According to DFT-PBEsol, Cs₂SrClI₃ in #71 (at the lattice parameters of Cs₂CaClI₃) has a calculated smallest direct gap of 4.097 eV.

At the DFT (LDA) level, Rh₃Cu₂Ag₂ in #38 (remark: doubtful: it includes the strain energy of another functional's geometry) shows an energy of formation of 0.2 eV per atom.

According to DFT (r2SCAN), monoclinic silver antimony sulfide in #15 (C2/c symmetry prior to optimization) has a calculated smallest direct gap of 1.752 eV. Measurements on AgSbS2 (C2/c) find a band gap of 1.7 eV (miargyrite).

According to DFT-PBEsol, Ba₃Mg₂Cu₂As₄ in #164 has a volume of 25 Å³ per atom.

According to PET-OMat-S (machine-learned potential), Hf₅Pt₄Au in #123 (at the lattice parameters of Ti₅Pt₄Au) has a shear modulus (Hill average) of 84.98 GPa, a Young's modulus (Hill average) of 233.3 GPa, an elastic constant C11 of 381.8 GPa, an elastic constant C12 of 214.8 GPa, an elastic constant C13 of 288.1 GPa and an elastic constant C33 of 466.6 GPa.

At the LAK level, BeZrIrAl in #216 shows an onset of strong absorption (10 per μm) of 1.513 eV, a reflectance at 589 nm of 50.54 %, a refractive index at 589 nm of 5.038, an extinction coefficient at 589 nm of 2.070, a refractive index at 193 nm of 1.633 and an extinction coefficient at 193 nm of 2.387.

At the BLYP level, Mo₃Co₂Cu₃ in #189 shows a density of states within about 0.2 eV of the Fermi level of 1.043 states/eV per atom.

According to DFT (r2SCAN), Nb₃Ni₄ in #139 ((110) biaxial strain, ε = +0.75%) has a lattice constant a of 3.157 Å, a lattice constant c of 19.52 Å, a density of 8.770 g/cm³, a mean distance to the nearest neighbour of 2.574 Å, a shortest distance from Nb to its first shell of neighbours of 2.571 Å and a longest distance from Nb to its first shell of neighbours of 3.176 Å.

At the hybrid DFT (HSE06) level, LaTaN₂O in #69 shows a volume of 13 Å³ per atom.

According to DFT-PBEsol, SnZn₅Se₃TeS₂ in #8 has a mean distance from the Zn site to its 6 nearest neighbours of 2.746 Å.

According to PET-OMat-S (machine-learned potential), CrRh₅ in #123 (remark: without LO-TO splitting) has a top optical phonon of 260 cm⁻¹.

At the hybrid DFT (HSE06) level, mercury tungstate in #63 shows a volume of 13 Å³ per atom. As measured, HgWO4 (C2/c) has a volume of 13.47 Å³/atom (295 K, diffraction).

According to hybrid DFT (HSE06), Y₄N₂STe₂ in #12 (ε_[001] = -1.6%, uniaxial) has a volume of 24 Å³ per atom.

According to DFT-PBEsol, In3GaP4 in Amm2 (+2.25% biaxial strain in the (001) plane, other dimensions held) (remark: without LO-TO splitting) has a top optical phonon of 321 cm⁻¹.

According to hybrid DFT (HSE06), ordered Hf₀.₅Zr₀.₅Se₁.₅Te₀.₅ in #6 (remark: doubtful: it includes the strain energy of another functional's geometry) has an energy of formation of -1.4 eV per atom.

At the DFT (r2SCAN) level, Ni₃In₄Sn in #99 (ε_[110] = +1.5%, uniaxial) shows a mean transverse strain of -0.570 %.